Computed values

Zr3Zn (I4/mmm) by vdW-DF3-opt2 => formation enthalpy -0.15 eV atom⁻¹
LaLu2F3At6 (Cm) by HSE06+D3(BJ) => formation enthalpy -2.50 eV atom⁻¹
tetragonal Al2S3 (I41md, tetragonal) by WC (remark: doubtful: it includes the strain energy of another functional's geometry) => formation enthalpy -1.06 eV atom⁻¹ [experiment: Al2S3 (P61): formation enthalpy = -172.9 kcal/mol, or -1.5 eV/atom (298 K, combustion microbomb calorimetry)]
orthorhombic Pb3ZnSn2Te6 (Amm2, orthorhombic) by r2SCAN => formation enthalpy -0.34 eV atom⁻¹
ZrSn2S2Se4 (P3m1) by vdW-DF => formation enthalpy -0.79 eV atom⁻¹
SnAu2InSb2 (P-4m2) by PBEsol => formation enthalpy -0.07 eV atom⁻¹
monoclinic Ba2Bi2O2TeS2 (C2/m, monoclinic) by MS0 (remark: doubtful: it includes the strain energy of another functional's geometry) => formation enthalpy -1.55 eV atom⁻¹
Cs2Rb2OI2 (I4/mmm) by SevenNet-0 (machine-learned potential) => formation enthalpy -1.40 eV atom⁻¹
KCN (Pmmn) by r2SCAN => formation enthalpy -0.43 eV atom⁻¹ [experiment: KCN (Fm-3m): formation enthalpy = -28.1 kcal/mol (298 K)]
cubic TiAu2Cd (Fm-3m, cubic) by HSE06 (remark: doubtful: it includes the strain energy of another functional's geometry) => formation enthalpy -0.28 eV atom⁻¹
trigonal LiFeO6Cl (P312, trigonal) by r2SCAN+rVV10 => formation enthalpy -0.55 eV atom⁻¹
rhombohedral Cd2HgZn2Se5 (R3m, rhombohedral) by HSE06 => formation enthalpy -0.69 eV atom⁻¹
trigonal ZrVCSi (P-3m1, trigonal) by HSE06 (remark: doubtful: it includes the strain energy of another functional's geometry) => formation enthalpy -0.68 eV atom⁻¹
tetragonal CuSc3P2Te2 (P-4m2, tetragonal) by BLYP (remark: doubtful: it includes the strain energy of another functional's geometry) => formation enthalpy -0.93 eV atom⁻¹
tetragonal SrTi2Pt2 (I4/mmm, tetragonal) by vdW-DF-C09 (remark: doubtful: it includes the strain energy of another functional's geometry) => formation enthalpy -0.77 eV atom⁻¹
PbIn2S2Te2 (R3m) by HSE06 (remark: doubtful: it includes the strain energy of another functional's geometry) => formation enthalpy -0.37 eV atom⁻¹
orthorhombic HfSeH2 (Pmn21, orthorhombic) by r2SCAN+SOC => formation enthalpy -0.85 eV atom⁻¹
orthorhombic Mo3Rh5 (Amm2, orthorhombic) by rVV10 => formation enthalpy -0.20 eV atom⁻¹
hexagonal HfAuAl (P63/mmc, hexagonal) by PET-OMat-S (machine-learned potential) => formation enthalpy -0.55 eV atom⁻¹
orthorhombic In2GaAlAs4 (Amm2, orthorhombic) by PBEsol => formation enthalpy -0.27 eV atom⁻¹
trigonal InGa5P3As3 (P3m1, trigonal) by MACE-MPA-0 (machine-learned potential) => formation enthalpy -0.33 eV atom⁻¹
HfMoPt4 (Pmmm) by PET-MAD-S 1.6 (machine-learned potential) => formation enthalpy -0.71 eV atom⁻¹
cubic Zn3CuO4 (Pm-3m, cubic) by rVV10 => formation enthalpy -1.22 eV atom⁻¹
cubic BaLa3Pd (Pm-3m, cubic) by WC => formation enthalpy -0.11 eV atom⁻¹
rhombohedral ordered ZnS0.2Te0.8 (R3m, rhombohedral) by vdW-DF-cx => formation enthalpy -0.38 eV atom⁻¹
monoclinic BaSrCaB2O6 (Cm, monoclinic) by SevenNet-0 (machine-learned potential) => formation enthalpy -2.90 eV atom⁻¹
Cd4BeTe5 (Imm2) by r2SCAN => formation enthalpy -0.52 eV atom⁻¹
cubic Y2AgSi (Fm-3m, cubic) by PBEsol => formation enthalpy -0.51 eV atom⁻¹
hexagonal KTaO2 (P63/mmc, hexagonal) by LDA => formation enthalpy -2.61 eV atom⁻¹
tetragonal ordered Zr2Ge0.5Si0.5 (I422, tetragonal) by HSE06 => formation enthalpy -0.86 eV atom⁻¹
tetragonal ordered Mg0.75Zn0.25Pt (I4/mmm, tetragonal) by LDA (remark: doubtful: it includes the strain energy of another functional's geometry) => formation enthalpy -0.80 eV atom⁻¹
LiNbO3-type MgTiO3 (R3c, rhombohedral) by r2SCAN+D3(BJ) => formation enthalpy -3.26 eV atom⁻¹ [experiment: MgTiO3 (R-3): formation enthalpy = -1570 kJ/mol (298 K, Kubaschewski's thermochemical tables)]